First-principles data

At the HSE06 level, AlIn$_{4}$As$_{3}$Sb$_{2}$ (Cm) (remark: doubtful: the gap is so narrow that the bands may be inverted) shows a hole effective mass (harmonic mean over directions) of 0.277 mₑ.
At the MACE-MPA-0+D3(BJ) (machine-learned potential) level, Bi$_{2}$CaO$_{4}$ (C2/m) shows a volume per atom of 17 Å³/atom.
According to optB88-vdW, a neutral Sb vacancy (4-fold site) in LaIrRhSb2 (P4/nmm) (30-atom cell) has an electronic DOS in a window of about ±0.4 eV centered on the Fermi energy of 0.676 states/eV per atom.
According to PBEsol, alpha-quartz GeO2 (P3221) has a Voigt–Reuss–Hill shear modulus of 25.22 GPa, a VRH-averaged elastic modulus E of 62.06 GPa, a single-crystal elastic constant C11 of 57.76 GPa, a single-crystal elastic constant C12 of 21.31 GPa, a single-crystal elastic constant C13 of 24.12 GPa and a single-crystal elastic constant C33 of 103.2 GPa. In experiments on it, the C11 is 68.1 GPa (single crystal, Brillouin scattering), the C12 is 25.1 GPa (single crystal, Brillouin scattering), the C13 is 32 GPa (single crystal, Brillouin scattering) and the C33 is 118 GPa (single crystal, Brillouin scattering). In experiments on GeO2 (amorphous), the Young's modulus is 43 GPa. In experiments on GeO2 (amorphous, vitreous), the shear modulus is 18.1 GPa (298 K).
According to r²SCAN, FrAu3Se2 (C2/m) has a bulk modulus of 13 GPa.
At the MACE-MPA-0 (machine-learned potential) level, a (1 1 0)-oriented surface of Al$_{4}$Cu$_{3}$Co (P4/mmm) (d$_{slab}$ = 8.2 Å) shows a surface energy per unit area of 1.2 J/m2.
At the r²SCAN+D4 level, the (010) surface of AgBi2S3F (P21/m) (7.9 Å film) shows an ionization potential (IP) of 5.3 eV.
According to WC, TlFe$_{2}$S$_{3}$ (Cmcm) has an electronic DOS in a window of about ±0.4 eV centered on the Fermi energy of 0.603 states/eV per atom.
At the r²SCAN+D3(BJ) level, Ga3AlP2Sb2 (Pmm2) (remark: doubtful) shows a static k value of 13.
At the HSE06 level, Y substituting for La in LaRhBN (P4/nmm) (1 in 8) shows a substitution energy of -0.1 eV.
At the MS-B86bl level, a (10$\bar{1}$0)-oriented surface of AlZnNi$_{4}$Zr$_{2}$ (P$\bar{3}$m1) (d$_{slab}$ = 7.0 Å) shows a work function of 3.6 eV.
At the r²SCAN level, neutral hafnium on the titanium site (14-fold site) in Ti$_{4}$HfN (P$\bar{1}$) (36-atom cell, chemical potentials of the pure elements) shows an E$_{form}$ of 0.3 eV.